| crystal | space group | system | theory | remark | result | measured |
|---|---|---|---|---|---|---|
| HfZr2CN2 | Immm | - | r2SCAN+SOC | - | density of electronic states g(E) within roughly 0.2 eV on either side of the Fermi level 0.256 states/eV per atom | - |
| Y2In2BN5 | R-3m | - | PBEsol | - | directionally averaged hole effective mass (harmonic mean) 0.646 m0 | - |
| AlGa2NO7 | Cm | - | optB88-vdW | doubtful: it includes the strain energy of another functional's geometry | formation energy per atom -1.72 eV per atom | - |
| Na2HgO2 | I4/mmm | under uniaxial strain of -1% in the [100] direction | PBEsol | without LO-TO splitting | highest phonon wavenumber at q = 0 (without LO–TO splitting) 621 cm-1 | - |
| LiZnPO4 | I-4 | under uniaxial strain of -1% in the [100] direction | r2SCAN | - | average volume per atom 11.7 A^3/atom | unstrained LiZnPO4 (Cc): volume = 12.02 Å³/atom (diffraction) |
| InGa3As2Sb2 | R3m | (11-20) biaxial strain, ε = -1.5% | PBEsol | - | computed E_gap 0.00 eV | - |
| SrTa2Si2C | P4/mmm | - | PBEsol | - | compression modulus 145 GPa | - |
| Hf2AlN | C2/m | - | PBEsol | - | average volume per atom 15.5 A^3/atom | - |
| Cu3Au3As2 | Fmmm | - | r2SCAN | - | formation energy per atom 0.43 eV per atom | - |
| CaPbHf2O6 | Imm2 | cell parameters taken from SrPbHf2O6 | DD-r2SCANH | - | computed E_gap 5.08 eV | - |
| AuMg4 | I4/mmm | - | MS-B86bl | - | average volume per atom 21.0 A^3/atom | - |
| CoSiN2 | P63/mmc | - | PBEsol | - | min. optical phonon freq. at Γ (imag. as negative) 94.79 cm-1 | - |
| Ta5Ti3C4 | Cm | - | MACE-MPA-0 (machine-learned potential) | doubtful: the cell and its end members may not have kept one structure | mixing enthalpy with respect to P-3m1 Ti2C and P-3m1 Ta2C -14.60 meV per atom | - |
| LuCoPO | P4/nmm | (001) biaxial strain, ε = -0.75% | r2SCAN | - | lattice parameter a 3.744 Å; c-axis length 7.799 Å; theoretical density 8.535 g/cm3; mean distance to the closest neighbouring atom 2.180 Å; minimum first-shell coordination distance d_min of P 2.185 Å; longest P–X distance (X = first-shell neighbor) 2.185 Å | - |
| Heusler MnRh2Al | - | - | optB88-vdW | - | computed E_gap 0.00 eV | - |
| Cu2SnCl6 | R3 | - | rVV10 | - | average volume per atom 23.6 A^3/atom | - |
| MgTiRhTl | F-43m | - | LAK | - | average volume per atom 17.7 A^3/atom | - |
| AgCaCoH6 | F-43m | - | PBEsol | without LO-TO splitting | highest phonon wavenumber at q = 0 (without LO–TO splitting) 1837 cm-1 | - |
| Y3Sc2GaN6 | P3m1 | - | AM05 | doubtful: the gap is so narrow that the bands may be inverted | CBM effective mass 0.24 m0 | - |
| Y3Ru2Au | P4/mmm | under uniaxial strain of +1.5% in the [100] direction | HSE06 | - | average volume per atom 20.7 A^3/atom | - |
| Cs3TaS2Se2 | Fmm2 | ε_biax = +2% in the (001) plane, all other strains zero | HSE06 | - | min. optical phonon freq. at Γ (imag. as negative) 30.75 cm-1 | - |
| MgPd2Sn | Fm-3m | - | PET-OMat-S (machine-learned potential) | - | average volume per atom 17.3 A^3/atom | - |
| Ag5H3F2 | C2/m | - | PET-MAD-S 1.6 (machine-learned potential) | - | min. optical phonon freq. at Γ (imag. as negative) -40.32 cm-1 | - |
| YNi3Cu2 | P6/mmm | - | SevenNet-l3i5 (machine-learned potential) | without LO-TO splitting | highest phonon wavenumber at q = 0 (without LO–TO splitting) 296 cm-1 | - |
| Sc2SiGeSe6 | R3 | ε_biax = -4.5% in the (0001) plane, all other strains zero | TM | - | computed E_gap 0.77 eV | - |
| BaSrLaRuO6 | R3 | under uniaxial strain of +3% in the [11-20] direction | MACE-MPA-0 (machine-learned potential) | not the ground state | strain-induced change in total energy 4.638 meV per atom; uniaxial tensile stress (negative in compression) 3.437 GPa | - |
| MgB2SeS3 | Cm | (100) biaxial strain, ε = +2.25% | r2SCAN | - | min. optical phonon freq. at Γ (imag. as negative) 95.45 cm-1 | - |
| TaMn4Ru | F-43m | (111) biaxial strain, ε = +2% | HISS | - | density of electronic states g(E) within roughly 0.2 eV on either side of the Fermi level 0.500 states/eV per atom; strain-induced change in total energy 15.12 meV per atom; mean in-plane stress σ∥ (positive = tensile) 9.656 GPa | - |
| KS | P63/mmc | - | PBEsol | - | average volume per atom 29.2 A^3/atom | - |
| Sn3TeSe8 | R-3m | - | r2SCAN+rVV10 | - | min. optical phonon freq. at Γ (imag. as negative) 55.44 cm-1 | - |
| CoCu2Sn2 | P-6m2 | - | PET-OMat-S (machine-learned potential) | - | compression modulus 111 GPa | - |
| CuPN2 | I-42d | under uniaxial strain of +0.75% in the [110] direction | r2SCAN | - | strain-induced change in total energy 0.370 meV per atom; uniaxial tensile stress (negative in compression) 1.975 GPa | - |